DFT results

PdRhNi2Si2 (#99); r2SCAN; mean interband ε″ (800–2500 nm) 16
RuPrGe (#129); r2SCAN; volume-normalized absorption cross section of a small nanosphere in water (400–700 nm) 15 μm²/μm³; volume-normalized absorption cross section of a small nanosphere in water (700–1350 nm) 6.8 μm²/μm³
InMnF3 (#40); HSE06; theoretical energy gap 3.04 eV
PbGa2I6 (R3); r2SCAN+rVV10; density of states effective mass for electrons 3.7 mₑ; effective density of states for electrons at room temperature 1.8e+20 cm⁻³; CB1–CB2 separation 0.46 eV; effective hole mass 1.3 mₑ; mdh* 1.6 mₑ; Nv at room temperature 5.1e+19 cm⁻³
MnCoCs2S4 (#70); r2SCAN+rVV10; μ_Co 2.39 Bohr magnetons; μ_Mn -3.09 Bohr magnetons; μ_S 0.15 Bohr magnetons
La3BeScS7 (P63); HSE06; theoretical energy gap 1.96 eV
Co2VNbSi2 (#6); r2SCAN; Si 3p orbital occupancy per atom 3.1; mean energy of the filled silicon 3p states measured from the valence band edge -2.93 eV
PaCr2NaO8 (#119); r2SCAN; Cr 3d orbital occupancy per atom 3.9; mean energy of the filled chromium 3d states measured from the valence band edge -4.90 eV; Pa 6d orbital occupancy per atom 1.6; mean energy of the filled protactinium 6d states measured from the valence band edge -4.90 eV; Pa 5f orbital occupancy per atom 1.5; mean energy of the filled protactinium 5f states measured from the valence band edge -3.46 eV
C14H9BrOS (P21); HSE06; theoretical minimum vertical gap between the valence and conduction bands 4.18 eV; theoretical SOC-corrected band gap 4.08 eV
C4H16Cl2N8NiS4 (#79); r2SCAN+rVV10; theoretical energy gap 2.01 eV
InAu4Mg (#65); r2SCAN; distance between nearest gold atoms 2.85 Å; minimum gold–indium bond distance d_min 2.88 Å; minimum magnesium–gold bond distance d_min 2.88 Å
black P (#64); HSE06; theoretical minimum vertical gap between the valence and conduction bands 0.40 eV; theoretical SOC-corrected band gap 0.40 eV; theoretical Eg^dir (with SOC) 0.40 eV [observed: band gap = 0.33 eV (black phosphorus (orthorhombic), 4.4 K, scanning tunneling spectroscopy), band gap = 0.31 eV (black phosphorus, single crystal, literature experiment)]